crystal	symmetry	case	functional	remark	result	measured
Cs2MoOF5	I4mm	-	HSE06	-	lowest zone-center optical phonon frequency (negative if imaginary) 23.30 cm⁻¹	-
MgBe3H4F4	C2	-	mTASK	-	electron effective mass 0.81 m_0	-
CdMgSe2	Pmc21	-	SG4	-	V/N 27.1 Å³/atom	-
Rb3AgO2	Ibam	-	r2SCAN+D3(BJ)	-	orientationally averaged electronic relative permittivity εr,∞ 3.461; long-wavelength refractive index n∞ averaged over polarisation directions 1.860	-
YScGa2N4	P4/mmm	on the lattice of YScIn2N4	HSE06	without LO-TO splitting	highest phonon wavenumber at q = 0 (without LO–TO splitting) 533 cm⁻¹	-
Ta2NiAl3	P63/mmc	-	vdW-DF-cx	-	DOS near EF (about ±0.4 eV) 0.456 states/eV per atom	-
Mg2InGa	P4/mmm	-	HSE06	-	V/N 20.9 Å³/atom	-
IrO2	P42/mnm	-	WC	doubtful: it includes the strain energy of another functional's geometry	enthalpy of formation -0.89 eV atom⁻¹	formation enthalpy -243 kJ/mol, or -0.838 eV/atom (298 K, Barin thermochemical tables)
ZnGa2STe3	P1	-	PET-OMat-S (machine-learned potential)	-	Voigt–Reuss–Hill shear modulus 21.00 GPa; polycrystalline Young's modulus (Hill) 51.56 GPa; highest phonon frequency at q = 0 for the cell used in the calculation 290.5 cm⁻¹; polycrystalline Poisson's ratio ν (Hill average) 0.228; longitudinal sound velocity vl (polycrystalline) 3.437 km/s; speed of sound (shear waves, polycrystal) 2.041 km/s	-
K2HfTeO6	Fm-3m	-1.2% uniaxial strain parallel to [001]	r2SCAN	-	E_strained − E_unstrained 2.204 meV/atom; uniaxial stress (tension positive) -4.674 GPa	-
TiRh2Al	P4/mmm	-	PET-MAD-S 1.6 (machine-learned potential)	doubtful: it relaxed to a cell whose proportions differ from the given one's by over 8%; without LO-TO splitting	highest phonon wavenumber at q = 0 (without LO–TO splitting) 385 cm⁻¹	-
cubic perovskite CsMgCl3	Pm-3m	under 1 GPa	r2SCAN	-	unit-cell parameter a 5.034 angstrom; D_calc 3.431 g/cm^3; average nearest-neighbor distance ⟨dNN⟩ 2.726 angstrom; shortest Mg–neighbor distance in the first coordination shell 2.517 angstrom; longest Mg–X distance (X = first-shell neighbor) 2.517 angstrom; volumetric strain -2.597 %	CsMgCl3 (hexagonal, CsNiCl3 type, P63/mmc) at ambient pressure: density 3.09 g/cm³ (single crystal, X-ray density)
ZrRuPdGa	I-4m2	-	PBEsol	-	lowest zone-center optical phonon frequency (negative if imaginary) 137.5 cm⁻¹; ab-plane electron-phonon resistivity at room temperature 85.70 μΩ-cm; phonon contribution to the c-axis resistivity at room temperature 6.305 μΩ-cm; electron-phonon coupling strength λ 0.257; electron mean free path λ (300 K) 9.989 nm	-
WGe2	I4/mmm	-1% uniaxial strain parallel to [110]	r2SCAN	-	DOS near EF (about ±0.2 eV) 0.217 states/eV per atom; mean carrier speed at the Fermi energy 4.687 10⁵ m/s; E_strained − E_unstrained 1.954 meV/atom; uniaxial stress (tension positive) -4.106 GPa	-
TaWGeSi3	P4mm	-	rev-vdW-DF2	doubtful: it includes the strain energy of another functional's geometry	enthalpy of formation -0.17 eV atom⁻¹	-
IrGa2	Immm	-	r2SCAN-L	-	V/N 14.5 Å³/atom	IrGa2 (Cmcm): volume 15.32 Å³/atom (diffraction)
Ba2SrAg	P4mm	-	r2SCAN	-	enthalpy of formation -0.11 eV atom⁻¹	-
Ti4Bi2SbAs5	Pm	-	r2SCAN	-	Sb–neighbour distance averaged over the 5 closest atoms 2.842 angstrom; As–neighbour distance averaged over the 5 closest atoms 2.761 angstrom	-
Ba3Mg2As4	C2/m	at 6 GPa	SOGGA	-	V/N 25.5 Å³/atom	-
MnPd2	C2/m	-	LDA	not the ground state	computed energy band gap 0.00 eV	-
Pr2Zr2O5S2	I4/mmm	-	r2SCAN	-	V/N 17.5 Å³/atom	-
LiRh6Si4	P-6m2	-	BLYP	-	DOS near EF (about ±0.4 eV) 0.502 states/eV per atom	-
ordered AlP0.25As0.75	Pmm2	keeping the Ga4PAs3 lattice	r2SCAN	-	average nearest-neighbor distance ⟨dNN⟩ 2.411 angstrom; mean bond length between the Al site and its 4 nearest neighbours 2.430 angstrom	-
downeyite (SeO2)	-	(001) plane strained biaxially by -3%	r2SCAN+D3(BJ)	-	E_strained − E_unstrained 5.768 meV/atom; mean biaxial stress (tension positive) -2.322 GPa	-